{"compound": "cubic pyrochlore calcium pyroniobate", "system": "K_Ca, site fraction 1/8", "method": "HSE06", "lattice constant a [Å]": 10.45, "mean distance from the doped site to its 2 nearest neighbours [Å]": 2.444, "change in volume per atom [%]": 1.014}
{"compound": "Na2LiCoH6", "space_group": "P-3m1", "method": "HSE06", "lattice constant a [Å]": 5.050, "lattice constant c [Å]": 4.747}
{"compound": "Y3Cu2Ga9", "space_group": "C2/m", "system": "Pb_Ga (6-fold site), site fraction 1/18", "method": "r2SCAN", "remark": "doubtful: the cells may differ in a second way, such as a distortion that only some of them made, so their differences needn't come from the stated change", "lattice constant a [Å]": 12.92, "lattice constant b [Å]": 10.16, "lattice constant c [Å]": 4.158, "mean distance from the doped site to its 6 nearest neighbours [Å]": 2.852, "change in volume per atom [%]": 3.744}
{"compound": "Pb4S2SeTe", "space_group": "P4mm", "method": "r2SCAN", "lattice constant a [Å]": 4.371, "lattice constant c [Å]": 12.53, "density [g/cm³]": 7.625, "mean distance to the nearest neighbour [Å]": 2.912, "mean distance from Pb to its 6 nearest neighbours [Å]": 3.112}
{"compound": "2H delafossite cuprous aluminate", "system": "Te_Al, site fraction 1/8", "method": "r2SCAN", "lattice constant a [Å]": 2.963, "lattice constant c [Å]": 11.27, "mean distance from the doped site to its 6 nearest neighbours [Å]": 2.178, "change in volume per atom [%]": 8.168}
{"compound": "BaCd2N2", "space_group": "P-3m1", "method": "r2SCAN", "lattice constant a [Å]": 3.893, "lattice constant c [Å]": 6.857, "density [g/cm³]": 7.199, "mean distance to the nearest neighbour [Å]": 2.462, "mean distance from Ba to its 6 nearest neighbours [Å]": 2.877}
{"compound": "Mg2YCu2Ge2", "space_group": "R-3m", "system": "In_Ge, site fraction 1/8", "method": "r2SCAN", "lattice constant a [Å]": 4.251, "lattice constant c [Å]": 24.39, "mean distance from the doped site to its 3 nearest neighbours [Å]": 2.558, "change in volume per atom [%]": 2.054}
{"compound": "MgHgZn2Te4", "space_group": "I-4", "system": "Li substituting for Zn (site 1 of 2), 1 in 8", "method": "r2SCAN", "lattice constant a [Å]": 6.349, "lattice constant c [Å]": 12.51, "mean distance from the doped site to its 4 nearest neighbours [Å]": 2.704, "change in volume per atom [%]": 0.139}
{"compound": "Hf5Zr3N2", "space_group": "C2/c", "method": "r2SCAN", "lattice constant a [Å]": 11.06, "lattice constant b [Å]": 12.87, "lattice constant c [Å]": 6.403}
{"compound": "CaSnF6", "space_group": "Fm-3m", "method": "r2SCAN", "lattice constant a [Å]": 8.444}
{"compound": "ordered HgS0.75Se0.25", "space_group": "Pm", "method": "r2SCAN", "lattice constant a [Å]": 6.924, "lattice constant b [Å]": 4.233, "lattice constant c [Å]": 7.344, "density [g/cm³]": 7.542, "mean distance to the nearest neighbour [Å]": 2.578, "mean distance from Se to its 4 nearest neighbours [Å]": 2.662}
{"compound": "SrMgPd2Ga", "space_group": "I-4m2", "system": "Zn_Ga, site fraction 1/5", "method": "r2SCAN", "lattice constant a [Å]": 4.250, "lattice constant c [Å]": 11.55, "mean distance from the doped site to its 4 nearest neighbours [Å]": 2.655, "change in volume per atom [%]": -0.095}
{"compound": "SrLaCu2Sb2", "space_group": "P-3m1", "method": "r2SCAN", "lattice constant a [Å]": 4.446, "lattice constant c [Å]": 8.936, "density [g/cm³]": 6.483, "mean distance to the nearest neighbour [Å]": 2.828, "shortest distance between two atoms [Å]": 2.577}
{"compound": "SiC2N4", "space_group": "Pn-3m", "system": "Pt_Si, site fraction 1/8", "method": "r2SCAN", "lattice constant a [Å]": 6.722, "mean distance from the doped site to its 4 nearest neighbours [Å]": 1.985, "change in volume per atom [%]": 3.675}
{"compound": "TiFeP", "space_group": "P-62m", "system": "S_P (next to 3 Fe and 6 Ti), site fraction 1/9", "method": "r2SCAN", "lattice constant a [Å]": 5.914, "lattice constant c [Å]": 3.564, "mean distance from the doped site to its 9 nearest neighbours [Å]": 2.432, "change in volume per atom [%]": -0.311}
{"compound": "ZrMo3S8", "space_group": "Imm2", "system": "Cl_S (site 2 of 4), site fraction 1/16", "method": "r2SCAN+D3(BJ)", "lattice constant a [Å]": 3.246, "lattice constant b [Å]": 24.57, "lattice constant c [Å]": 5.678, "mean distance from the doped site to its 3 nearest neighbours [Å]": 2.546, "change in volume per atom [%]": 0.272}
{"compound": "HfNbN2", "space_group": "Pbcm", "method": "r2SCAN", "lattice constant a [Å]": 6.114, "lattice constant b [Å]": 5.288, "lattice constant c [Å]": 5.508}
{"compound": "germanium(IV) sulfide", "space_group": "Fdd2", "expt.": "a = 11.66, b = 22.34, c = 6.86 Å (diffraction, on the paper's own axes), density = 2.94 g/cm³ (orthorhombic, single crystal)", "method": "HSE06", "lattice constant a [Å]": 10.95, "lattice constant b [Å]": 22.79, "lattice constant c [Å]": 8.323, "density [g/cm³]": 2.624, "mean distance to the nearest neighbour [Å]": 2.224, "shortest distance between two atoms [Å]": 2.222}
{"compound": "Ti3TaC2", "space_group": "R-3m", "system": "B_C (next to 6 Ti), site fraction 1/8", "method": "r2SCAN", "lattice constant a [Å]": 6.217, "lattice constant c [Å]": 14.47, "mean distance from the doped site to its 6 nearest neighbours [Å]": 2.159, "change in volume per atom [%]": 0.644}
{"compound": "Sc5P4O", "space_group": "I4", "method": "r2SCAN", "lattice constant a [Å]": 8.155, "lattice constant c [Å]": 5.280}
{"compound": "double perovskite Ba2EuSbO6", "system": "La_Ba, site fraction 1/8", "method": "PBEsol", "lattice constant a [Å]": 8.480, "mean distance from the doped site to its 12 nearest neighbours [Å]": 2.880, "change in volume per atom [%]": 0.108}
{"compound": "ordered Sn0.125Ge0.4375Si0.4375", "space_group": "Pm", "system": "P_Sn (next to 3 Ge and 1 Si), site fraction 1/4", "method": "r2SCAN", "lattice constant a [Å]": 6.932, "lattice constant b [Å]": 3.961, "lattice constant c [Å]": 13.07, "mean distance from the doped site to its 4 nearest neighbours [Å]": 2.422, "change in volume per atom [%]": -1.994}
{"compound": "SrMg2CrN4", "space_group": "Pmn21", "system": "S substituting for N (site 1 of 3), 1 in 16", "method": "HSE06", "lattice constant a [Å]": 7.145, "lattice constant b [Å]": 5.825, "lattice constant c [Å]": 5.459, "mean distance from the doped site to its nearest neighbour [Å]": 2.253, "change in volume per atom [%]": 4.851}
{"compound": "gamma-indium monoselenide", "space_group": "R3m", "system": "Li_In (site 1 of 2), 12.5% Li doping", "method": "rVV10", "lattice constant a [Å]": 4.175, "lattice constant c [Å]": 24.97, "mean distance from the doped site to its 4 nearest neighbours [Å]": 2.914, "change in volume per atom [%]": 2.500}
{"compound": "chalcopyrite magnesium silicon arsenide", "space_group": "I-42d", "system": "Te_Mg, site fraction 1/10", "method": "HSE06", "lattice constant a [Å]": 6.000, "lattice constant c [Å]": 10.53, "change in volume per atom [%]": 1.117}
{"compound": "ScAgZn2", "space_group": "F-43m", "system": "Mg_Ag, site fraction 1/8", "method": "r2SCAN", "lattice constant a [Å]": 6.436, "mean distance from the doped site to its 8 nearest neighbours [Å]": 2.829, "change in volume per atom [%]": 0.520}
{"compound": "KLiTe", "space_group": "P4/nmm", "expt.": "a = 4.839 Å (Guinier X-ray powder diffraction)", "method": "HSE06", "lattice constant a [Å]": 4.826, "lattice constant c [Å]": 7.721, "density [g/cm³]": 3.207, "mean distance to the nearest neighbour [Å]": 3.081, "mean distance from K to its 14 nearest neighbours [Å]": 3.800}
{"compound": "Y-124", "space_group": "Cmmm", "system": "Li_Cu (site 1 of 2), 25% Li doping", "method": "r2SCAN", "lattice constant a [Å]": 3.849, "lattice constant b [Å]": 26.78, "lattice constant c [Å]": 3.835, "mean distance from the doped site to its 4 nearest neighbours [Å]": 1.955, "change in volume per atom [%]": -1.699}
{"compound": "Co4NiSi10", "space_group": "I4/mmm", "system": "Mn substituting for Co (site 1 of 2), 25% Mn", "method": "PBEsol", "lattice constant a [Å]": 3.708, "lattice constant c [Å]": 27.92, "mean distance from the doped site to its 8 nearest neighbours [Å]": 2.407, "change in volume per atom [%]": 1.946}
{"compound": "Ba2Zr3O8", "space_group": "C2/m", "method": "r2SCAN", "lattice constant a [Å]": 12.54, "lattice constant b [Å]": 6.629, "lattice constant c [Å]": 5.563}
{"compound": "Ba4Ca5", "space_group": "I4/mmm", "method": "r2SCAN", "lattice constant a [Å]": 12.44, "lattice constant c [Å]": 6.166}
{"compound": "Ca3Cu4Ga4", "space_group": "I-42m", "method": "r2SCAN", "lattice constant a [Å]": 7.491, "lattice constant c [Å]": 7.441}